Simulation summary

Crystal & Space group & Case & Theory & Remark & Result & expt. \\
\hline
monoclinic Na$_3$TaSeS$_3$ & Cm & - & DFT (PBEsol) & - & calculated energy band gap 2.5 eV & - \\
rhombohedral RbBaF$_3$ & R3c & - & DFT (PBEsol) & - & static dielectric constant 7 & - \\
trigonal BeZn$_2$Se$_2$Te & P3m1 & - & DFT (PBEsol) & - & average volume per atom 22 Å³ per atom & - \\
monoclinic BeCuF$_4$ & P2$_1$/c & - & HSE06 hybrid DFT & - & ρ 4.268 g/cm^3; mean distance to the closest neighbouring atom 1.713 Å; unit cell dimension a 5.052 Å; b-axis length 4.537 Å; c 5.432 Å; lattice parameter β (conventional cell) 111.8 deg & - \\
trigonal InAl$_3$P$_4$ & P3m1 & strained +6.75% in shear between [0001] and [1$\bar{1}$00] & r2SCAN meta-GGA & without LO-TO splitting & highest Γ-point phonon frequency 460 cm-1 & - \\
monoclinic ZnCdSn$_3$O$_8$ & Cm & +0.5% [010] uniaxial strain & DFT (PBEsol) & - & average volume per atom 13 Å³ per atom & - \\
MnFe2Si & Fm-3m & - & v2-sregTM & - & magnetization M 0.7 μ_B/atom & saturation moment per atom 0.525 μB (magnetization) \\
rhombohedral Cd$_5$S$_3$SeTe & R3m & - & DFT (PBEsol) & - & enthalpy of formation -0.5 eV per atom & - \\